Calculated properties

PdF2-type magnesium fluoride by HSE06 hybrid DFT -> computed smallest valence-to-conduction band gap at the same k-point 9.353 eV [experimental value: MgF2 (P42/mnm): band gap = 12.2 eV]
Co₄Zn intermetallic in I4/m, no. 87, at p = 4 GPa by r2SCAN meta-GGA -> computed band-gap energy 0.0 eV
chromium cobalt germanide Cr₃Co₄Ge₂ in P-3m1, no. 164 by r2SCAN meta-GGA (remark: doubtful) -> enthalpy of formation 0.0 eV/atom
ordered Zr₀.₇₅Hf₀.₂₅O₂ in I-42m, no. 121 by ωB97X -> computed band-gap energy 11.0 eV
TiRhAg₂ intermetallic in I4/mmm, no. 139 by HSE06 hybrid DFT -> D(E) averaged from about 0.2 eV below to about 0.2 eV above EF 0.313 states/eV per atom, average vF 5.232 10⁵ m/s
copper cadmium chloride Cu₂CdCl₄ in P-42m, no. 111 by r2SCAN meta-GGA -> ρ 3.865 g/cc, mean NN distance 2.346 angstrom, unit-cell edge length a 5.378 angstrom, unit-cell parameter c 5.665 angstrom, average of the 4 shortest interatomic distances from the Cd site 2.494 angstrom
Au₂GeSiS₄ in Fmm2, no. 42 by r2SCAN meta-GGA (remark: doubtful) -> orientationally averaged electronic relative permittivity εr,∞ 9.505, long-wavelength index of refraction (isotropic average) 3.083
NiSi (nickel monosilicide) in C2/m, no. 12 by r2SCAN meta-GGA -> V/N 12 A^3/atom [experimental value: NiSi (Pnma): volume = 12.10 Å³/atom (diffraction)]
BaMgAu intermetallic in P4/nmm, no. 129 by HSE06 hybrid DFT -> D(E) averaged from about 0.2 eV below to about 0.2 eV above EF 0.620 states/eV per atom, Voigt–Reuss–Hill shear modulus 10.18 GPa, Young's modulus (Voigt–Reuss–Hill average) 25.14 GPa, elastic stiffness c11 48.35 GPa, elastic stiffness c12 15.46 GPa, elastic stiffness c13 11.55 GPa
magnesium indium aluminum telluride MgInAlTe₄ in I-4, no. 82 by SCAN -> computed smallest valence-to-conduction band gap at the same k-point 1.911 eV
Nb8Ni3Ru in C2/m by r2SCAN+SOC -> V/N 16 A^3/atom
SnPb₃ intermetallic in P-4m2, no. 115 by PET-MAD-S 1.6 (machine-learned potential) -> maximum phonon frequency at Γ (simulation cell) 147.6 cm-1, mixing energy relative to Sn and Pb in the Fd-3m structure 14.36 meV/atom